{"formula": "rock-salt zirconium(III) nitride", "sg": "Fm3̄m", "case": "(110) plane strained biaxially by +0.8%", "xc": "DFT-LDA", "atomic volume [Å³/atom]": 12, "measured": "unstrained ZrN (Fm-3m): volume = 11.99 Å³/atom (diffraction)"}